PuTl7 (Fm-3m) by DFT-r2SCAN → formation energy -0.08 eV per atom
Ca3Sn2O7 (Cmc21) by DFT-HSE06 → formation energy -2.41 eV per atom
Ni(SCN)2 (C2/m) by DFT-HSE06 → theoretical bandgap energy 2.95 eV; vs lab value: band gap 2.5 eV (powder, diffuse reflectance)
ZrSe2 (P-3m1), Fe interstitial defect by r²SCAN+rVV10, against HSE06's band edges → distance of the deepest charge transition level from the closer band edge 0.22 eV
NiPtGe2 (101) surface (P21/m), no spin by DFT-r2SCAN → work function φ 4.98 eV
BaV4O8 (C2/m) by DFT-HSE06 → theoretical smallest valence-to-conduction band separation at the same k-point 1.92 eV, ρ 4.12 g/cm³, energy above the convex hull of competing phases 79 meV atom⁻¹
Ni5B2 (C2/c), F interstitial defect by DFT-r2SCAN → E_bind (single F interstitial) -0.62 eV, ΔV on adding one F atom 10.3 Å³, ΔM_tot of the cell on adding one F atom 0.00 μB
Cd2Te3O9 (P21/c) by r²SCAN+rVV10 → bulk modulus 91 GPa
Cd3In2Se6 (R3) by r²SCAN+rVV10 → shallow-donor binding energy in the hydrogenic effective-mass approximation 20.5 meV, donor Bohr radius 35.3 Å, static dielectric constant for point-charge screening 9.9
CaLa11In8Ga12O48 (F222) by r²SCANh (remark: the magnetic order is undecided) → magnetization M 0.01 μ_B/atom
Bi24HfGeO40 (P23) by HSEsol → theoretical bandgap energy 3.44 eV
CdAlSbS (R3m) by DFT-r2SCAN → ρ 4.45 g/cm³, energy above the convex hull of competing phases 18 meV atom⁻¹, cohesive energy (E_coh) 3.12 eV per atom
MgCd7O8 (11-20) surface (P3m1) by DFT-r2SCAN → surface energy σ 0.99 J m-2
K2V3O8 (P-1) by r²SCAN+U → cell volume per atom 15.8 Å³ per atom
CaHfN2 (P43212) by DFT-r2SCAN → theoretical bandgap energy 2.16 eV
Zr2Fe3Si (10-13) surface (P63/mmc) by DFT-r2SCAN → surface energy σ 2.37 J m-2